Computed values

[DFT-PBE] WSiC2 (Pm, No. 6), ε_[010] = +1%, uniaxial: mean atomic volume = 12 Å^3/atom
[DFT-PBEsol] NbMo5 (Cmmm, No. 65), -1% (001) biaxial strain: mean atomic volume = 15 Å^3/atom
[Stillinger-Weber (force field)] Cd2SSe (P3m1, No. 156), ε_[0001] = +3%, uniaxial: mean atomic volume = 27 Å^3/atom
[r2SCAN+D3(BJ)-ATM] zinc-blende AlP (F-43m): mean atomic volume = 20 Å^3/atom
[PBEsol+D3(BJ)] β-gallium monoselenide (P63/mmc, No. 194), +1.6% (0001) biaxial strain: mean atomic volume = 24 Å^3/atom; vs experiment: unstrained GaSe (P63/mmc): volume = 24.24 Å³/atom (diffraction)
[PET-OMAD-S (machine-learned potential)] TaNbCN (P3m1, No. 156), -2.4% (0001) biaxial strain: mean atomic volume = 13 Å^3/atom
[EAM (force field)] TiWAl (P-6m2): mean atomic volume = 18 Å^3/atom
[PET-OMat-S (machine-learned potential)] Sn2S3Se (Ima2), -1% biaxial strain in the (001) plane: mean atomic volume = 25 Å^3/atom
[DFT-PBE] cubic PbTiO3 (Pm-3m): mean atomic volume = 12 Å^3/atom; vs experiment: PbTiO3 (P4mm): volume = 12.63 Å³/atom (diffraction)
[PBE+U] Mg2MnV2O8 (C2/c): mean atomic volume = 11 Å^3/atom
[rVV10] WMoSe2Te2 (P3m1, No. 156), +2.25% (0001) biaxial strain: mean atomic volume = 25 Å^3/atom
[PBE+D3(BJ)] NbTi2ReS8 (P3m1, No. 156): mean atomic volume = 18 Å^3/atom
[SevenNet-0 (machine-learned potential)] Ni5Au3 (I4/mmm), -2% biaxial strain in the (110) plane: mean atomic volume = 14 Å^3/atom
[DFT (LDA)] SnCd3Se3Te (P4mm): mean atomic volume = 24 Å^3/atom
[DFT-PBEsol] HfCo4Al8 (I4/mmm): mean atomic volume = 13 Å^3/atom
[DFT-PBEsol] rock-salt hafnium(IV) carbide (Fm-3m, No. 225), -1% (001) biaxial strain: mean atomic volume = 12 Å^3/atom